Simulation summary

Task: estimate the r²SCAN+rVV10 result for the neutral Te vacancy in rhombohedral strontium bismuth telluride (Sr5Bi2Te2) (No. 146) (Te-rich growth conditions).
Answer: formation enthalpy 4.52 eV

Q: What does r2SCAN give for rhombohedral HfMn2 intermetallic (No. 166)?
A: The calculated band-gap energy is 0.00 eV.

Q: What does r2SCAN give for Ti19O4N17 (P-1) (no spin)?
A: The V/N is 9.8 A^3/atom.

Task: estimate the r²SCAN+rVV10 result for the (010) monoclinic K3SbO surface (No. 8).
Answer: ionization potential (IP) 2.87 eV

Task: estimate the r²SCAN+rVV10 result for orthorhombic yttrium indium selenide (Y3InSe6) (No. 36).
Answer: ΔEf -1.79 eV atom⁻¹

Q: What does r²SCAN+rVV10 give for monoclinic titanium vanadium molybdenum oxide (TiV2MoO10) (No. 7)?
A: The bulk modulus B0 is 44 GPa.

Q: What does the study of doping limits (r²SCAN, against HSE06's band edges) give for Y4C3 (I-43d)?
A: The n-type doping limit below the conduction band minimum is 0.04 eV and the E_pin(p-type) − E_VBM is 0.28 eV.

Task: estimate the r2SCAN result for the (100) surface of cubic calcium aluminum oxide (CaAl2O4) (No. 227).
Answer: surface energy γ 0.80 J m⁻²

Q: What does r2SCAN give for triclinic silver bismuth tantalum oxide (AgBi11Ta4O28) (No. 1)?
A: The bulk modulus B0 is 93 GPa.

Q: What does r2SCAN give for CsLiB2C14 (P2/m)?
A: The bulk modulus B0 is 115 GPa.

Q: What does r2SCAN give for rhombohedral MgGeWN4 (No. 146)?
A: The bulk modulus B0 is 139 GPa.

Task: estimate the r2SCAN result for the (111) surface of cubic Ni3Zn intermetallic (No. 221).
Answer: surface energy γ 1.84 J m⁻²

Task: estimate the r2SCAN result for tetragonal copper indium germanide (Cu6InGe) (No. 123).
Answer: V/N 13.1 A^3/atom

Task: estimate the r²SCAN with the RPA's correction result for a neutral O vacancy in CaTeO4 (P2/c).
Answer: O vacancy formation energy with RPA correction 2.00 eV

Q: What does r²SCAN+rVV10 give for orthorhombic indium gallium aluminum phosphide (In2GaAlP4) (No. 17)?
A: The net magnetization is 0.00 μB/atom.

Task: estimate the r2SCAN result for the (032) surface of Mg11InSe8S4 (P1) (remark: perhaps lowered by a distortion).
Answer: surface energy γ 0.60 J m⁻²

Task: estimate the r2SCAN result for the (100) surface of tetragonal NiPd5 intermetallic (No. 123).
Answer: surface energy γ 1.81 J m⁻²

Task: estimate the r²SCAN+rVV10 result for the (150) surface of V2MoO8 (Cmm2).
Answer: surface energy γ 0.53 J m⁻²

Task: estimate the r²SCAN+rVV10 result for rhombohedral InGeTe2 (No. 166).
Answer: bulk modulus B0 53 GPa

Task: estimate the r²SCAN+rVV10 result for Zn4GaSbSe8 (P-4).
Answer: ρ 5.33 g/cm3, decomposition energy ΔEd (compound minus competing phases) 78 meV atom⁻¹ and atomization energy per atom 3.02 eV atom⁻¹

Q: What does r2SCAN give for rhombohedral Si2C2O (No. 166)?
A: The ΔEf is -0.86 eV atom⁻¹.

Q: What does r2SCAN give for tetragonal cobalt silicide (CoSi4) (No. 139)?
A: The average vacancy-set energy is 1.40 eV.

Q: What does r2SCAN give for rhombohedral Sc2Hf3Ir3Cu2Sn2Sb3 (No. 160)?
A: The net magnetization is 0.00 μB/atom.

Q: What does r²SCAN+U+rVV10 give for Ni3Mo4O15 (P-1)?
A: The V/N is 11.7 A^3/atom.

Q: What does r2SCAN give for hexagonal zirconium aluminum nitride (Zr5Al3N) (No. 193)?
A: The net magnetization is 0.00 μB/atom.

Task: estimate the r2SCAN result for the (30-31) surface of SrSn3O4 (P-62c) (remark: may be polar).
Answer: surface energy γ 0.57 J m⁻²

Q: What does HSE06 give for Ga2AlN3 (Cmc21)?
A: The calculated lowest direct bandgap is 4.06 eV.
Experimentally, Ga2AlN3 (alloy, P63mc) has a band gap of 4.09 eV (film, photoluminescence peak).

Task: estimate the r2SCAN result for Ca3B2P4 (C2/c).
Answer: ρ 2.63 g/cm3, decomposition energy ΔEd (compound minus competing phases) 236 meV atom⁻¹ and atomization energy per atom 4.33 eV atom⁻¹

Task: estimate the G0W0 with spin-orbit coupling result for double perovskite Ba2CaTeO6.
Answer: calculated band-gap energy 5.99 eV

Task: estimate the r2SCAN result for half-Heusler ScAuSn (No. 216).
Answer: shear modulus of elasticity 51 GPa and elastic modulus (E) 131 GPa

Q: What does r²SCAN+U+rVV10 give for trigonal thallium titanium fluoride (Tl2TiF6) (No. 164)?
A: The V/N is 15.6 A^3/atom.

Task: estimate the r²SCAN+D4 result for rhombohedral gold bismuth telluride (AuBi4Te2) (No. 160).
Answer: ΔEf -0.06 eV atom⁻¹